Simulation summary

- SnWO5 [No. 31]: PBE hole mass (harmonic mean over directions) 2.484 m_e
- GeSi2O6 [No. 21], +1.6% uniaxial deformation along [001], cell otherwise fixed: PBE (remark: doubtful) energy relative to the unstrained cell 1.666 meV/atom
- GaSe, 2D slab, biaxial in-plane strain ε = +2.4%: AM05 electron affinity 4.18 eV
- WTeO6 [Pmma]: r²SCAN volume 13.5 Å³ per atom
- GeSSe [No. 156], +1% [1-100] uniaxial strain: PBE+D3(BJ) energy relative to the unstrained cell 0.787 meV/atom, uniaxial stress, positive in tension 1.207 GPa
- B2 ZnTi [Pm-3m]: PET-OMat-S (machine-learned potential) bulk modulus 111 GPa
- MgAl3 [No. 65]: r²SCAN volume 17.3 Å³ per atom
- In3Al2GaSe6, 2D slab, +0.75% uniaxial strain along the shortest lattice vector: HSE06@PBE computed band gap 2.33 eV
- ZnGeN2 [No. 160], (0001) biaxial strain, ε = -0.8%: PBEsol (remark: without LO-TO splitting) top optical phonon 774 cm⁻¹ [experiment: unstrained ZnGeN2 (Pna21): highest zone-centre phonon 785.9 cm⁻¹ (single crystal, polarized micro-Raman)]
- SrCd2As2 [P-3m1]: LAK (remark: doubtful: it includes the strain energy of another functional's geometry) energy of formation -0.72 eV per atom
- Cs4LiFeBr8 [No. 123], (001) biaxial strain, ε = +1.5%: PBEsol lattice constant a 8.092 Å, lattice constant c 9.263 Å, density 3.377 g/cm³, mean distance to the nearest neighbour 2.786 Å, shortest distance from Fe to its first shell of neighbours 2.342 Å, longest distance from Fe to its first shell of neighbours 2.342 Å
- Al3B5N8 [No. 8], +2% [100] uniaxial strain: PBEsol energy relative to the unstrained cell 4.551 meV/atom, uniaxial stress, positive in tension 9.667 GPa